With PBE+D3, we obtain for Ga2AlN3 in P3m1, #156 a computed electronic band gap of 2.2 eV. As measured, Ga2AlN3 (alloy, P63mc) has a band gap of 4.09 eV (film, photoluminescence peak).
Calculations on a sheet of InS (+1.6% biaxial strain in its plane) with PBE+D3 yield a computed electronic band gap of 1.6 eV.
With LDA, we obtain for CoPt2RuSi4 in Pm, #6 a computed electronic band gap of 0.0 eV.
With HSE06, we obtain for SbNbO4 in Cmmm, #65 a computed electronic band gap of 0.9 eV. Experiment gives SbNbO4 (Pna21) a band gap of 3.1 eV (powder, diffuse reflectance).
With HSE06@PBE, we obtain for silicon(IV) oxide in C2, #5 (+2% biaxial strain in the (001) plane) a computed electronic band gap of 7.3 eV. Experimentally, unstrained SiO2 (quartz, P3121) has a band gap of 9.0 eV (approximate).
With r²SCAN, we obtain for β-lithium aluminide in Fd-3m, #227 (at 12 GPa) a computed electronic band gap of 0.0 eV. In experiments on LiAl (NaTl type, Fd-3m) at ambient pressure, the band gap is 0 eV (metallic, no gap).
With LAK, we obtain for Ba3Zr2Te7 in I4/mmm, #139 a computed electronic band gap of 0.0 eV.
With vdW-DF-C09, we obtain for GaAlSe3 in C2/m, #12 (remark: doubtful: the gap is so narrow that the bands may be crossed or inverted) a computed electronic band gap of 0.1 eV.
Calculations on cubic boron monoarsenide with GFN1-xTB (tight binding) yield a computed electronic band gap of 1.3 eV. Experiment gives it a band gap of 1.82 eV (cubic (zinc blende), single crystal, 300 K, UV-visible absorption).
With PBEsol, we obtain for TiVCN in P4/mmm (+3% uniaxial strain along [001]) a computed electronic band gap of 0.0 eV.
With r²SCAN, we obtain for Al3Ge2 in P4/mbm a computed electronic band gap of 0.0 eV.
With HSE06@PBE, we obtain for SiGe3O8 in P3m1 a computed electronic band gap of 4.8 eV.
With HSE06, we obtain for GaAlPSb in Pmm2 (remark: doubtful: the step to a band edge, which was taken from another method's bands, may not hold here) a computed electronic band gap of 0.9 eV.